Simulation summary

Within LAK, Mo (Im-3m) (-1.5% uniaxial strain along [001]) is found to have a density of states N(E) averaged over approximately EF ± 0.2 eV of 0.543 states/eV per atom, an avg. Fermi velocity vF of 8.203 10⁵ m/s, a Drude plasma energy ħω_p averaged over directions of 8.164 eV, an intraband plasma energy for polarisation parallel to the basal plane of 8.129 eV, a Drude ħω_p (c-axis component) of 8.233 eV and a direction-averaged ρλ of 6.825 10⁻¹⁶ Ω m². In the lab, Mo (Im-3m) shows a product of resistivity and mean free path of 6.2 10⁻¹⁶ Ω m² (film, 295 K, by Fuchs' model, Fuchs-Sondheimer fit of resistivity against thickness). In the lab, unstrained Mo (Im-3m) shows a plasma energy of 7.46 eV (by Drude fit to optical constants) and a plasma energy of 7.46 eV (Drude fit by eye to infrared optical constants).